Simulation summary

monoclinic As2Se3 (P21/c), -3% uniaxial strain along [001]
functional: MACE-MPA-0+D3(BJ) (machine-learned potential)
remark: doubtful: it relaxed to a cell whose proportions differ from the given one's by over 8%; without LO-TO splitting
highest zone-center phonon: 254 cm-1

WFe3Si2 (P4/mmm), -0.75% uniaxial strain along [100]
functional: PBEsol
remark: without LO-TO splitting
highest zone-center phonon: 446 cm-1

Ga3AlN3Sb (R3m)
functional: PET-OMat-S (machine-learned potential)
remark: without LO-TO splitting
highest zone-center phonon: 503 cm-1

Hf2SnNbO8 (Cmm2)
functional: r2SCAN
remark: without LO-TO splitting
highest zone-center phonon: 764 cm-1

Ta4Nb5 (P-3m1)
functional: MACE-MPA-0 (machine-learned potential)
remark: without LO-TO splitting
highest zone-center phonon: 191 cm-1

Hf2VS3Se3 (P3m1)
functional: r2SCAN+rVV10
remark: without LO-TO splitting
highest zone-center phonon: 326 cm-1

Mo2GeSi3 (Amm2)
functional: SevenNet-l3i5 (machine-learned potential)
remark: without LO-TO splitting
highest zone-center phonon: 441 cm-1

MgCd2S3 (P-3m1), -1.5% biaxial strain in the (0001) plane
functional: r2SCAN
remark: without LO-TO splitting
highest zone-center phonon: 333 cm-1

Mg4Bi6O13 (Amm2)
functional: r2SCAN
remark: without LO-TO splitting
highest zone-center phonon: 679 cm-1

Pb2AlTaO6 (Pmm2)
functional: SevenNet-0 (machine-learned potential)
remark: without LO-TO splitting
highest zone-center phonon: 677 cm-1

ZrNbN2 (P4/mmm)
functional: r2SCAN
remark: without LO-TO splitting
highest zone-center phonon: 516 cm-1

LaSc2Ni (P4/mmm)
functional: BEEF-vdW
remark: without LO-TO splitting
highest zone-center phonon: 227 cm-1

zinc-blende ZnS (F-43m)
functional: r2SCAN
remark: without LO-TO splitting
highest zone-center phonon: 273 cm-1
experiment: highest zone-centre phonon = 277.5 cm⁻¹ (16 K, Raman scattering)

MgHf2Au3 (P4/mmm)
functional: PET-OMat-S (machine-learned potential)
remark: without LO-TO splitting
highest zone-center phonon: 222 cm-1

NiCo2Sn2 (P3m1)
functional: HSE03
remark: without LO-TO splitting
highest zone-center phonon: 312 cm-1

Ba2Au4ZnGaIn2 (C222), +2% biaxial strain in the (001) plane
functional: MACE-MPA-0 (machine-learned potential)
remark: without LO-TO splitting
highest zone-center phonon: 132 cm-1

Mg4ZnO5 (I4/m), +0.5% biaxial strain in the (100) plane
functional: PBEsol
remark: without LO-TO splitting
highest zone-center phonon: 521 cm-1

SrTiBr6 (R-3m)
functional: r2SCAN
remark: without LO-TO splitting
highest zone-center phonon: 269 cm-1

La3YO (Pm-3m), at 0.5 GPa
functional: LDA
remark: without LO-TO splitting
highest zone-center phonon: 315 cm-1

Rb3AuI2 (Immm)
functional: HSE06
remark: without LO-TO splitting
highest zone-center phonon: 76 cm-1

CsAcF4 (P4/mmm), +3% uniaxial strain along [001], other dimensions held
functional: PBEsol
remark: without LO-TO splitting
highest zone-center phonon: 339 cm-1

VMo2W3 (P4/mmm)
functional: PBEsol
remark: without LO-TO splitting
highest zone-center phonon: 320 cm-1

Ru2AgCu3 (Amm2), at 3 GPa
functional: PET-OMat-S (machine-learned potential)
remark: without LO-TO splitting
highest zone-center phonon: 234 cm-1

W8Hg (I4/mmm), on the lattice of Ta8Hg
functional: r2SCAN
remark: without LO-TO splitting
highest zone-center phonon: 187 cm-1